Calculated properties

Task: estimate the PBE+D3(BJ) result for trigonal In<sub>4</sub>Te<sub>2</sub>SeS (space group #156) (+0.75% (0001) biaxial strain).
Answer: a-axis length 4.163 Å, unit cell dimension c 16.73 Å, crystallographic density D<sub>x</sub> 5.459 g/cm3, ⟨d<sub>NN</sub>⟩ 2.723 Å, distance from selenium to the closest atom in its first coordination shell 2.685 Å and longest Se–X distance (X = first-shell neighbor) 2.685 Å

Q: What does GGA-PBEsol give for Ge5C (space group I-4m2)?
A: The crystallographic density D<sub>x</sub> is 5.489 g/cm3, the ⟨d<sub>NN</sub>⟩ is 2.270 Å, the a-axis length is 3.748 Å, the unit cell dimension c is 16.16 Å and the mean C-site bond distance (CN = 4) is 2.146 Å.

Q: What does r2SCAN+SOC give for cubic dimagnesium plumbide (Mg<sub>2</sub>Pb) (space group #225) (at a pressure of 1.5 GPa)?
A: The mean atomic volume is 25.5 Å³/atom.
In the lab, Mg2Pb (Fm-3m) at ambient pressure shows a volume of 26.62 Å³/atom (diffraction).

Q: What does GGA-PBEsol give for tetragonal CoAgAl<sub>2</sub> intermetallic (space group #123) (-2% (001) biaxial strain)?
A: The mean atomic volume is 13.5 Å³/atom.

Task: estimate the GGA-PBE result for Pb (space group Im-3m).
Answer: mean atomic volume 31.9 Å³/atom
When Pb (Fm-3m) is measured, the volume is 30.32 Å³/atom (diffraction).

Task: estimate the rigid-ion Morse (force field) result for orthorhombic Ti<sub>2</sub>SiGeO<sub>8</sub> (space group #44).
Answer: mean atomic volume 9.7 Å³/atom

Q: What does PBE+U give for trigonal CrB<sub>2</sub>O<sub>4</sub>F (space group #145)?
A: The formation energy is -2.58 eV/atom.

Q: What does GGA-PBE give for BaCaCd4Sb4 (space group P2/m)?
A: The lowest zone-center optical phonon frequency (negative if imaginary) is 40.39 cm⁻¹.

Task: estimate the GGA-PBEsol result for cubic strontium tantalum titanium oxide Sr<sub>2</sub>TaTiO<sub>6</sub> (space group #225).
Answer: a-axis length 7.927 Å, crystallographic density D<sub>x</sub> 6.668 g/cm3 and ⟨d<sub>NN</sub>⟩ 2.141 Å

Task: estimate the GGA-PBEsol result for MnHgSe2 (space group R3m) (remark: not the ground state).
Answer: largest local magnetic moment (spin contribution) 4.306 Bohr magnetons

Q: What does LDA give for rhombohedral In<sub>2</sub>ZnP<sub>2</sub>Cl<sub>2</sub> (space group #160)?
A: The DOS near E<sub>F</sub> (about ±0.4 eV) is 0.283 states/eV per atom.

Q: What does PBEsol+D3(BJ) give for rock-salt strontium monosulfide (space group #225)?
A: The m<sub>h</sub>* (harmonic average over directions) is 0.486 m_e.

Task: estimate the GGA-PBE result for tetragonal titanium(IV) oxide (TiO<sub>2</sub>) (space group #137) (remark: doubtful: the cell is unstable against strain in DFT).
Answer: C<sub>11</sub> 230.8 GPa, C<sub>12</sub> 345.6 GPa, C<sub>13</sub> 62.96 GPa, C<sub>33</sub> 131.6 GPa and C<sub>44</sub> -105.5 GPa

Q: What does GGA-PBE give for monoclinic zirconium tin platinum sulfide Zr<sub>2</sub>SnPtS<sub>8</sub> (space group #12) (-1.2% (100) biaxial strain)?
A: The effective mass of electrons is 0.44 m_e.

Q: What does PET-OMat-S (machine-learned potential) give for orthorhombic SmLaRh<sub>2</sub>Ni<sub>2</sub> intermetallic (space group #44) (remark: without LO-TO splitting)?
A: The highest-frequency Γ mode without LO–TO splitting is 236 cm⁻¹.

Task: estimate the PET-OMat-S (machine-learned potential) result for hexagonal AgCuAl<sub>2</sub> intermetallic (space group #187).
Answer: C<sub>44</sub> 35.23 GPa, isotropic Poisson ratio (VRH) 0.346, polycrystalline longitudinal sound velocity 4.843 km/s, transverse acoustic velocity v<sub>T</sub> in polycrystalline form 2.349 km/s and Debye characteristic temperature from elastic data 317.1 K

Q: What does GGA-PBE give for MgB2 (space group P6/mmm) (on the lattice of HoB2)?
A: The bulk modulus K is 63 GPa.
Measurements on unstrained MgB2 (hexagonal MgB2 (AlB2 type), P6/mmm) find a bulk modulus of 155 GPa (powder, 300 K, synchrotron x-ray diffraction in diamond anvil cell).

Task: estimate the LDA result for orthorhombic scandium indium nitride Sc<sub>7</sub>InN<sub>8</sub> (space group #65).
Answer: formation energy -2.02 eV/atom

Task: estimate the PET-MAD-S 1.6 (machine-learned potential) result for orthorhombic lanthanum gallium oxide (LaGaO<sub>3</sub>) (space group #74) (-0.75% (010) biaxial strain).
Answer: strain energy per atom 1.317 meV/atom and ⟨σ<sub>∥</sub>⟩ (tension positive) -2.416 GPa

Task: estimate the PET-MAD-S 1.6 (machine-learned potential) result for cubic indium carbide InC (space group #225).
Answer: arithmetic mean of the Voigt and Reuss shear moduli 60.60 GPa, isotropic Young's modulus in the Voigt–Reuss–Hill (VRH) scheme 159.0 GPa, C<sub>11</sub> 246.7 GPa, C<sub>12</sub> 88.38 GPa, C<sub>44</sub> 50.63 GPa and isotropic Poisson ratio (VRH) 0.312

Q: What does r²SCAN give for cubic calcium cobalt selenide CaCo<sub>2</sub>Se<sub>4</sub> (space group #227) (remark: doubtful)?
A: The m<sub>h</sub>* (harmonic average over directions) is 3.882 m_e.

Task: estimate the GGA-PBE result for orthorhombic zinc gallium sulfide (ZnGa<sub>2</sub>S<sub>4</sub>) (space group #40).
Answer: crystallographic density D<sub>x</sub> 3.614 g/cm3, ⟨d<sub>NN</sub>⟩ 2.309 Å, a-axis length 7.600 Å, unit-cell parameter b 7.602 Å and unit cell dimension c 10.60 Å
Experimentally, ZnGa2S4 (thiogallate, I-4) has a density of 3.8 g/cm³.

Q: What does r²SCAN give for rhombohedral InBiSb<sub>2</sub>Te<sub>6</sub> (space group #160) (at a pressure of 1 GPa)?
A: The total density of states (TDOS) at E<sub>F</sub> is 0.015 states/eV per atom.

Q: What does GGA-PBE give for hexagonal titanium monosulphide (TiS) (space group #187)?
A: The mean atomic volume is 14.9 Å³/atom.
Experiment gives TiS (R-3m) a volume of 14.86 Å³/atom (diffraction).